Benchmark for TiS2 (P-3m1)

### Static dielectric constant
| source | value | notes |
|---|---|---|
| r2SCAN | 117.4 | calculated |
| experiment | 80.1 | in the basal plane, lattice plus electronic part, without free carriers, infrared reflectivity |

### Volume
| source | value | notes |
|---|---|---|
| PBE | 22.2 Å³/atom | calculated |
| vdW-DF-cx | 18.5 Å³/atom | calculated |
| r2SCAN | 20.2 Å³/atom | calculated |
| vdW-DF-C09 | 18.16 Å³/atom | calculated |
| r²SCAN+rVV10 | 19.24 Å³/atom | calculated |
| PBE+D3(BJ) | 17.93 Å³/atom | calculated |
| PBE+D2 | 19.29 Å³/atom | calculated |
| HSE06+D3 | 17.87 Å³/atom | calculated |
| optB88-vdW | 19.27 Å³/atom | calculated |
| rev-vdW-DF2 | 18.68 Å³/atom | calculated |
| LDA | 17.26 Å³/atom | calculated |
| experiment | 19.14 Å³/atom | diffraction |
| experiment | 18.96 Å³/atom | diffraction |

### Density
| source | value | notes |
|---|---|---|
| r2SCAN | 3.07 g/cm³ | calculated |
| LDA | 3.59 g/cm³ | calculated |
| HSE06+D3 | 3.47 g/cm³ | calculated |
| PBE | 2.79 g/cm³ | calculated |
| PBE+D3(BJ) | 3.458 g/cm³ | calculated |
| experiment | 3.27 g/cm³ | C6 |
| experiment | 3.21 g/cm³ | polycrystal |

### Lattice constant a
| source | value | notes |
|---|---|---|
| rVV10 | 3.44 Å | calculated |
| PBE+D3(BJ) | 3.357 Å | calculated |
| experiment | 3.405 Å | C6 |

### Cohesive energy
| source | value | notes |
|---|---|---|
| r2SCAN | 5.03 eV/atom | calculated |
| the RPA on formation and cohesion (on r²SCAN's orbitals) | 4.75 eV/atom | calculated |
| PBE | 5.1 eV/atom | calculated |
| experiment | 4.94 eV per atom | heats of formation |

### Electronic dielectric constant
| source | value | notes |
|---|---|---|
| r2SCAN | 14.87 | calculated |
| experiment | 13.7 | in the basal plane, infrared reflectivity |

### Lattice constant c
| source | value | notes |
|---|---|---|
| PBE+D3(BJ) | 5.512 Å | calculated |
| rVV10 | 5.724 Å | calculated |
| experiment | 5.701 Å | hexagonal |
| experiment | 5.69 Å | powder X-ray diffraction |
| experiment | 5.702 Å | 298 K, powder X-ray diffraction |

### Band gap
| source | value | notes |
|---|---|---|
| PBEsol | 0.00 eV | calculated |
| HSE06 | 0.71 eV | calculated |
| r²SCAN+rVV10 | 0.15 eV | calculated |
| optB86b-vdW | 0.00 eV | calculated |
| optB88-vdW | 0.00 eV | calculated |
| LDA | 0.00 eV | calculated |
| PBE | 0.00 eV | calculated |
| HSE06+D3 | 0.38 eV | calculated |
| rev-vdW-DF2 | 0.00 eV | calculated |
| vdW-DF2 | 0.00 eV | calculated |
| r2SCAN | 0.22 eV | calculated |
| WC | 0.00 eV | calculated |
| vdW-DF-C09 | 0.00 eV | calculated |
| AM05 | 0.00 eV | calculated |
| experiment | 0.3 eV | give or take 0.1, an indirect gap, at an unstated temperature, by angle-resolved photoemission, on a nearly stoichiometric sample |
| experiment | 0.7 eV | optical gap, C6 (CdI2 type), 298 K, near-stoichiometric, slightly Ti-rich |
| experiment | 0.17 eV | 1T |

### Formation energy
| source | value | notes |
|---|---|---|
| r²SCAN+rVV10 | -1.598 eV/atom | calculated |
| r2SCAN | -1.497 eV/atom | calculated |
| LDA | -1.552 eV/atom | calculated |
| HSE06+D3 | -1.469 eV/atom | calculated |
| optB88-vdW | -1.64 eV/atom | calculated |
| rev-vdW-DF2 | -1.475 eV/atom | calculated |
| PBE+D3(BJ) | -1.429 eV/atom | calculated |
| PBE | -1.305 eV/atom | calculated |
| experiment | -400.8 kJ/mol, or -1.385 eV/atom | formation enthalpy, 298.15 K |
| experiment | -407.1 kJ/mol, or -1.406 eV/atom | formation enthalpy, hexagonal, 298 K |
| experiment | -97.3 kcal/mol, or -1.41 eV/atom | formation enthalpy, α, 298 K |
| experiment | -426.9 kJ/mol, or -1.475 eV/atom | formation enthalpy, powder, combustion calorimetry |

### Bulk modulus
| source | value | notes |
|---|---|---|
| vdW-DF-C09 | 48.33 GPa | calculated |
| optB88-vdW | 44.89 GPa | calculated |
| PBE+D3(BJ) | 45.99 GPa | calculated |
| LDA | 51.66 GPa | calculated |
| r2SCAN | 31 GPa | calculated |
| experiment | 45.9 GPa | - |